Simulation summary

Compound  Symmetry  Case  Method  Remark  Result  expt.
SrSnTi2Se6  P4/mmm  at 6 GPa  GGA-PBE  doubtful  density of states within about 0.2 eV of the Fermi level 0.335 states/eV per atom  -
Li4RuIrO6  C2  +2.4% biaxial strain in the (010) plane  GGA-PBE  -  largest spin moment on one atom 1.663 μB; energy relative to the unstrained cell 5.135 meV/atom; mean in-plane stress, positive in tension 3.964 GPa  -
Ga$_4$N$_3$P  Imm2, orthorhombic  -  PBE+D3(BJ)  -  formation energy -0.06 eV per atom  -
Pd$_2$PtCo$_3$O$_6$  C2/m, monoclinic  biaxially strained by +1.5% in the (010) plane  PET-OMAD-S (machine-learned potential)  -  energy relative to the unstrained cell 6.894 meV/atom; mean in-plane stress, positive in tension 7.126 GPa  -
PbSrTi$_2$O$_6$  P4/mmm, tetragonal  under an applied pressure of 10 GPa  WC  -  hole mass (harmonic mean over directions) 0.470 m_e  -
SnWO5  Pmc21  -1% uniaxial strain along [001]  GGA-PBEsol  without LO-TO splitting  highest zone-center phonon 1018 cm⁻¹  -
cubic SrTiO$_3$  Pm$\bar{3}$m, cubic  -  r2SCAN+D3(BJ)  -  lowest optical phonon at the zone centre (negative if imaginary) -47.53 cm⁻¹; mean electronic relative permittivity 5.625  electronic permittivity 5.2 (perovskite)
t-ZrO$_2$  -  under an applied pressure of 6 GPa  PET-OMAD-S (machine-learned potential)  -  volume 10.7 Å³ per atom  ZrO2 (P42/nmc) at ambient pressure: volume 11.16 Å³/atom (diffraction)